Simulation summary

At the DFT (PBE) level, lead-site indium in rock salt PbSe in Fm$\bar{3}$m (on 1 of 16 sublattice sites) (remark: doubtful) shows a net spin moment of the cell of 0.000 μB and a largest spin moment on one atom of 0.000 μB. At the DFT (PBE) level, rhombohedral GeN$_{2}$Zn(11$\bar{2}$0) in R3m (6.4 Å slab) shows an ionization energy of 5.65 eV. At the DFT (PBE) level, the (0001) surface of Pd2In3 in P-3m1 (16.9 Å film) shows a density of states within about 0.2 eV of the Fermi level of 0.386 states/eV per atom. At the hybrid DFT (HSE06) level, Sc2MnSe4 in Fd-3m shows a computed widest gap near the Fermi level of 1.449 eV, a computed gap between filled and empty levels of 1.449 eV and a largest spin moment on one atom of 4.471 μB. As measured, it has an ordered moment of 3.57 μB (for Mn, 1.25 K, neutron powder diffraction). According to PET-MAD-S 1.6 (machine-learned potential), a two-dimensional structure of monoclinic MoSeTe in Pm (thickness 1 layer) (remark: doubtful: it includes the strain energy of another functional's geometry) has an energy of formation of -0.40 eV/atom. According to PET-OMat-S (machine-learned potential), trigonal As$_{3}$B$_{4}$In$_{4}$N$_{4}$P in P3m1 has an energy of formation of -0.09 eV/atom. At the DFT (r2SCAN) level, a neutral Ta vacancy (6-fold site) in LaAlTa2O8 in C2 (36-atom cell) shows a net spin moment of the cell of 1 μB and a largest spin moment on one atom of 0.145 μB. At the DFT (PBE) level, orthorhombic ordered PbS$_{0.6}$Se$_{0.4}$(0 1 0) in Immm (6.1 Å slab) shows an ionization energy of 4.44 eV. At the DFT (PBEsol) level, a (001) film of MoCo2B4 (about 12 Å thick, with Fe for the outermost Co) shows a density of states within about 0.2 eV of the Fermi level of 0.351 states/eV per atom, a spin polarisation near the Fermi level of -15.24 % and a largest spin moment on one atom of 1.516 μB. According to PET-OMAD-S (machine-learned potential), monoclinic Ge$_{5}$PbSi$_{3}$Sn in Cm has a volume of 24.3 Å³/atom. According to DFT (r2SCAN), nitrogen-site sulfur in rhombohedral C$_{3}$NTi$_{4}$ in R$\bar{3}$m (on 1 of 4 sublattice sites) has a density of states within about 0.4 eV of the Fermi level of 0.219 states/eV per atom. At the DFT (PBEsol) level, monoclinic ordered In$_{0.25}$Ga$_{0.75}$As$_{0.25}$P$_{0.25}$Sb$_{0.5}$(0 1 0) in Cm (6.3 Å slab) shows an ionization energy of 4.87 eV. At the PW91 level, AlInO3 in R3c shows a hole mass (harmonic mean over directions) of 2.902 m_e. At the DFT (PBE) level, hexagonal BiMn in P6$_{3}$/mmc shows a net moment of 1.73 μB/atom. In the lab, it shows a saturation moment per atom of 1.9 μB (low-temperature phase (LTP), low temperature, approximate, magnetometer). At the MACE-MPA-0 (machine-learned potential) level, cubic NbTi in Pm$\bar{3}$m shows a volume of 17.6 Å³/atom. At the DFT (PBEsol) level, nitrogen-site arsenic (site 1 of 6) in trigonal AlIn$_{5}$N$_{6}$ in P3m1 (on 1 of 18 sublattice sites) shows a computed gap between filled and empty levels of 0.000 eV. According to PBE+D3(BJ), a neutral antimony vacancy (site 1 of 3) in monoclinic BiSb$_{3}$Se$_{2}$Te$_{4}$ in Cm (30-atom supercell) has a computed widest gap near the Fermi level of 0.367 eV and a computed gap between filled and empty levels of 0.000 eV. According to PBE+D3(BJ), a two-dimensional structure of 1T-HfSe$_{2}$ in P$\bar{3}$m1 (thickness 1 layer) has a cleavage energy of 0.43 J/m2. According to DFT (PBE), PtNiGeSi in P21/m has a lattice constant a of 5.478 Å, a lattice constant b of 3.551 Å, a lattice constant c of 5.987 Å, a density of 10.11 g/cm³, a mean distance to the nearest neighbour of 2.359 Å and a β of the conventional cell of 90.20 °. According to DFT (r2SCAN), rhombohedral ordered RbO$_{3}$I$_{0.5}$Br$_{0.5}$ in R3m has a volume of 18.5 Å³/atom. At the PET-OMat-S (machine-learned potential) level, indium-site mercury (6-fold site) in monoclinic GaInO$_{3}$ in Cm (on 1 of 6 sublattice sites) shows a substitution energy of 4.61 eV. At the DFT (PBEsol) level, orthorhombic AlB$_{2}$Fe$_{2}$(1 0 0) in Cmmm (8.7 Å slab) shows a density of states within about 0.2 eV of the Fermi level of 0.664 states/eV per atom, a spin polarisation near the Fermi level of -10.04 % and a largest spin moment on one atom of 1.031 μB. According to r2SCAN+D3(BJ), a two-dimensional structure of hexagonal ordered GaTe$_{0.5}$Se$_{0.5}$ in P6$_{3}$mc (number of layers: 3) has a hole mass (harmonic mean over directions) of 1.774 m_e. At the DFT (PBE) level, SrPbHfTiO6 in I-4 shows an energy of formation of -2.86 eV/atom.